DFT results

orthorhombic CsAgCl₂ | DFT (PBEsol) | lattice constant a: 4.371 Å | lattice constant b: 18.88 Å | lattice constant c: 5.538 Å | density: 4.530 g/cm³ | mean distance to the nearest neighbour: 2.747 Å; vs experiment: a = 4.376, b = 19.186, c = 5.685 Å (on the paper's own axes)
RuWO5 (I4mm) | DFT (PBEsol) | density of states within about 0.4 eV of the Fermi level: 0.566 states/eV per atom | spin polarisation near the Fermi level: -5.99 % | largest spin moment on one atom: 0.331 μB